We ran HSE06 on monoclinic Sn$_{2}$Zn$_{2}$Sr(100) (#11) (film thickness 14.0 Å) (remark: doubtful) and found that its electronic density of states near the Fermi level (within about 0.2 eV) is 0.213 states/eV per atom.
When monoclinic MoTa$_{2}$ (#12) is calculated with HSE06, the calculated energy band gap is 0.00 eV.
When tetragonal NiPt$_{5}$Co$_{4}$ (#123) is calculated with PBEsol+DMFT, the largest screened d-shell local moment in the paramagnetic phase is 1.437 μ_B, the instantaneous d-shell moment (maximum over sites) is 1.867 μ_B and the ratio of the quasiparticle effective mass to the band mass is 3.009.
We ran r2SCAN on neutral antisite Sb on the Ga sublattice (Sb$_\text{Ga}$) (site 4 of 4) in triclinic ordered GaAs$_{0.5}$Sb$_{0.5}$ (#1) (cell size N$_{atoms}$ = 32) and found that its calculated largest eigenvalue gap in the neighborhood of the Fermi level is 0.291 eV and its calculated electronic gap between occupied and empty levels is 0.000 eV. In experiments on undoped GaAs0.5Sb0.5 (alloy, F-43m), the band gap is 0.81 eV.
We ran PBEsol on orthorhombic Bi$_{2}$SbAu$_{3}$F$_{18}$ (#71) and found that its V/N is 20.6 Å^3/atom.
We ran PET-OMat-S (machine-learned potential) on a neutral native Al interstitial (Al$_\text{i}$) in rhombohedral Al$_{2}$Zn$_{13}$ (#166) (30-atom supercell, Al-rich conditions) and found that its E$_{form}$ is 0.57 eV.
When a neutral Mg-on-Mn antisite (site 1 of 2) in MgMn2P2O8F2 (P1) (30-atom cell) is calculated with EV93, the net spin magnetic moment per cell is 11 μ_B and the maximum spin magnetic moment on a single atom is 3.655 μ_B.
When a thin (110)-oriented layer of SnPd$_{2}$Hf (≈9-Å-thick layer) is calculated with HSEsol, the calculated energy band gap is 0.00 eV.
When tetragonal Cu$_{4}$Ag$_{3}$ (#139) is calculated with HSE12s, the electronic density of states near the Fermi level (within about 0.2 eV) is 0.229 states/eV per atom.
When vanadium at the Mn position in tetragonal AlFeMnMo (#99) (1/8 substitution) is calculated with LDA (remark: doubtful: it includes the strain energy of another functional's geometry), the substitutional energy is 0.45 eV.
We ran HSE06 on MgZnTe2 (Pmn21) and found that its formation energy per atom is -0.81 eV atom⁻¹.
We ran vdW-DF2 on As substituting for Ge (site 1 of 2) in Y8Ge5Sn (I-4) (1 in 10) and found that its electronic density of states near the Fermi level (within about 0.4 eV) is 0.614 states/eV per atom.
We ran PBEsol on tetragonal NiSr$_{2}$H$_{5}$ (#107) and found that its B$_{0}$ is 47 GPa.
We ran PBEsol+D3(BJ) on P substituting for O in LiH2OCl (Pmma) (1 in 8) and found that its net spin magnetic moment per cell is 1 μ_B and its maximum spin magnetic moment on a single atom is 0.702 μ_B.
We ran PET-OMat-S+D3(BJ) (machine-learned potential) on a free-standing 2D crystal of rhombohedral Sb$_{2}$SSe$_{2}$ (#160) (thickness of 2 layers) and found that its energy of cleavage is 0.36 J m-2.
When a sheet of Cu2TeBr6 (R-3) (1 layer) is calculated with rVV10, the energy of cleavage is 0.30 J m-2.
When W at the Ti position (W$_\text{Ti}$) in ε-Ti$_{2}$N (1/16 substitution) is calculated with HSE06, the electronic density of states near the Fermi level (within about 0.4 eV) is 0.342 states/eV per atom.
When Hf2Ir2CoNiGa2 (P-4m2) is calculated with r2SCAN, the calculated energy band gap is 0.00 eV.
We ran PBEsol on cubic RuV$_{2}$Ta(110) (#216) (film thickness 6.5 Å) and found that its surface energy is 3.03 J m-2.
When tetragonal Al$_{2}$Ag$_{2}$La (#129) is calculated with PET-MAD-S 1.6 (machine-learned potential), the formation energy per atom is -0.40 eV atom⁻¹.
When Nb at the Hf position (Nb$_\text{Hf}$) (15-fold site) in orthorhombic Hf$_{3}$Se (#63) (1/18 substitution) is calculated with MACE-MPA-0 (machine-learned potential), the substitutional energy is 0.57 eV.
When S at the O position (S$_\text{O}$) (5-fold site) in orthorhombic FeLaO$_{3}$ (#62) (1/24 substitution) is calculated with PBEsol, the electronic density of states near the Fermi level (within about 0.4 eV) is 0.526 states/eV per atom, the spin polarization near E$_{F}$ is -65.63 % and the maximum spin magnetic moment on a single atom is 3.104 μ_B.
When the (100) surface of AuSn4Sb2 (C2/m) (11.9 Å film) is calculated with PBEsol, the surface energy is 0.39 J m-2.
We ran r2SCAN on orthorhombic ZnSr$_{2}$SbP (#46) and found that its harmonic mean of the directional hole effective masses is 0.362 m_0 and its mixing enthalpy with respect to Ibam Sr$_{2}$ZnSb$_{2}$ and Ibam Sr$_{2}$ZnP$_{2}$ is 39.51 meV atom⁻¹.
When alpha-Sn(311) (#227) (H-terminated 7.9 Å slab) is calculated with r2SCAN+rVV10, the calculated min. direct gap is 1.245 eV. Experiment gives bulk Sn (Fd-3m) a band gap of 0 eV (at an unstated temperature).
When orthorhombic AgPd$_{5}$Ca$_{6}$(010) (#65) (film thickness 14.9 Å) is calculated with r2SCAN+SOC (remark: doubtful: it includes the strain energy of another functional's geometry), the surface energy is 0.78 J m-2.
When In at the Ga position (In$_\text{Ga}$) in orthorhombic GaV$_{4}$C$_{2}$ (#63) (1/6 substitution) is calculated with r2SCAN, the electronic density of states near the Fermi level (within about 0.4 eV) is 0.614 states/eV per atom.
When the (010) surface of RbVO3 (Pbcm) (17.0 Å film) is calculated with r2SCAN, the mean NN distance is 1.931 Å, the separation of the film's two opposite outermost atomic planes is 16.27 Å and the minimum distance between any two atoms is 1.632 Å.
We ran r2SCAN on Pd at the Ir position (Pd$_\text{Ir}$) in monoclinic IrScO$_{4}$ (#14) (1/8 substitution) and found that its electronic density of states near the Fermi level (within about 0.4 eV) is 0.548 states/eV per atom.
When the (001) face of ullmannite (NiSbS) (film thickness 8.8 Å) is calculated with r2SCAN, the electronic density of states near the Fermi level (within about 0.2 eV) is 0.444 states/eV per atom.
We ran r2SCAN+D3(BJ) on a free-standing 2D crystal of monoclinic In$_{3}$BiTe$_{6}$ (#11) (1-layer-thick film) and found that its EA is 4.25 eV.
When monoclinic CrLiGe$_{2}$O$_{6}$(001) (#15) (film thickness 10.2 Å) is calculated with r2SCAN+rVV10 (remark: doubtful: it includes the strain energy of another functional's geometry), the surface energy is 1.49 J m-2.